DFT results

compound  symmetry  case  method  remark  result  measured
GeSiO3  Amm2, orthorhombic  -  MACE-MPA-0 (machine-learned potential)  -  formation energy from the elements -2.0 eV/atom  -
SnGe7SSe7  Pm, monoclinic  uniaxial strain ε = +0.75% along [001]  rVV10  -  cell length a 4.496 Å; cell length b 3.959 Å; unit-cell parameter c 22.76 Å; crystal density 4.968 g cm⁻³; mean nearest-neighbour distance 2.609 Å; minimum first-shell distance around Se 2.604 Å  -
FeCo3B4  Cm, monoclinic  -  GGA-PBEsol  -  crystal density 7.537 g cm⁻³; mean nearest-neighbour distance 1.959 Å; cell length a 5.537 Å; cell length b 6.091 Å; unit-cell parameter c 3.860 Å; lattice angle β of the conventional cell 111.0 deg  -
Li3Sb  P4/mmm, tetragonal  -  PBEsol+D3(BJ)  -  D(E) averaged from about 0.2 eV below to about 0.2 eV above E_F 0.457 states/eV per atom; ⟨v_F⟩ 5.536 10⁵ m/s  -
ordered SrBr1.5I0.5  P-6m2, hexagonal  -  GGA-PBEsol  -  CBM effective mass 0.42 m₀  -
CuAlTe2  I-42d  -  GGA-PBEsol  -  calculated E_gap 1.1 eV  band gap = 2.06 eV (chalcopyrite, 300 K)
Ca2MgPbGe2  P-4m2, tetragonal  -  GGA-PBE  doubtful  D(E) averaged from about 0.2 eV below to about 0.2 eV above E_F 0.197 states/eV per atom  -
TaO2F  P4_2/mmc, tetragonal  -1.5% biaxial strain parallel to (001)  HSE06@PBE  -  calculated minimum direct band gap 4.424 eV  unstrained TaO2F (perovskite-type with empty A site, Pm-3m): band gap = 4.1 eV (powder, diffuse reflectance)